{"formula": "Au2CuSn", "sg": "Fm-3m, #225", "xc": "r²SCAN+rVV10", "density of states within about 0.2 eV of the Fermi level [states/eV per atom]": 0.257, "mean Fermi velocity [10⁵ m/s]": 9.832}
{"formula": "C9H5N", "sg": "P-1", "case": "at 0.5 GPa", "xc": "r²SCAN+D3(BJ)", "volume [Å³/atom]": 10.4, "measured": "C9H5N (P-1) at ambient pressure: volume 11.28 Å³/atom (120 K, diffraction)"}
{"formula": "Eu3MgPt4", "sg": "P4/mmm, #123", "xc": "PET-OMat-S (machine-learned potential)", "lowest optical phonon at the zone centre (negative if imaginary) [cm⁻¹]": 36.47}
{"formula": "Ti2Mn2Ir2GaAl", "sg": "P-4m2, #115", "case": "in the unit cell of Ti2Mn2Co2GaAl", "xc": "LDA", "net moment [μB/atom]": 0.21}
{"formula": "C2H9N4O4Sb", "sg": "Cc, #9", "xc": "r²SCAN+rVV10", "mean electron mass [m_e]": 1.91}
{"formula": "Mn2Au5Si", "sg": "Pbam, #55", "xc": "HSE06", "net moment [μB/atom]": 1.16}
{"formula": "Mg2FeO4", "sg": "Cmmm, #65", "case": "moments aligned ↑↑↓", "xc": "PBEsol", "computed band gap [eV]": 0.00}
{"formula": "Ca3PdGa3Sn2", "sg": "P-62m, #189", "xc": "PET-MAD-S 1.6 (machine-learned potential)", "elastic constant C44 [GPa]": 42.99, "Poisson's ratio (Hill average)": 0.265, "longitudinal speed of sound in a polycrystal [km/s]": 4.219, "transverse speed of sound in a polycrystal [km/s]": 2.385, "elastic Debye temperature [K]": 278.5}
{"formula": "TaMoC2", "sg": "P-6m2, #187", "xc": "MACE-MPA-0 (machine-learned potential)", "volume [Å³/atom]": 11.0}
{"formula": "Cd4HgO5", "sg": "I4/m", "xc": "r2SCAN", "density [g/cm³]": 9.011, "mean distance to the nearest neighbour [Å]": 2.336, "lattice constant a [Å]": 7.544, "lattice constant c [Å]": 4.730, "mean distance from the Hg site to its 5 nearest neighbours [Å]": 2.423}
{"formula": "Mg6MnAs2", "sg": "P-62c", "xc": "mBEEF", "remark": "not the ground state", "density of states within about 0.4 eV of the Fermi level [states/eV per atom]": 0.449, "spin polarisation near the Fermi level [%]": -57.47, "largest spin moment on one atom [μB]": 4.015}
{"formula": "cubic LaFeO3", "sg": "Pm-3m, #221", "xc": "LDA", "net moment [μB/atom]": 0.57, "measured": "LaFeO3 (orthorhombic perovskite, Pnma): saturation moment per atom 0.0088 μB (single crystal, in a saturating field, weak ferromagnetic moment of canted antiferromagnet, bulk)"}
{"formula": "CdInN", "sg": "P4/nmm, #129", "xc": "LDA", "remark": "doubtful: it includes the strain energy of another functional's geometry", "energy of formation [eV/atom]": 0.35}
{"formula": "Pb3ZnTe4", "sg": "P-43m", "xc": "SevenNet-l3i5 (machine-learned potential)", "volume [Å³/atom]": 43.4}
{"formula": "Ni8Sn3", "sg": "C2/m", "xc": "PBEsol", "computed band gap [eV]": 0.00}
{"formula": "Na2La2SbCl5", "sg": "I4/mmm, #139", "case": "in the unit cell of Na2La2AsCl5", "xc": "r²SCAN+D3(BJ)", "mean distance to the nearest neighbour [Å]": 2.849, "mean distance from the Sb site to its 6 nearest neighbours [Å]": 3.062}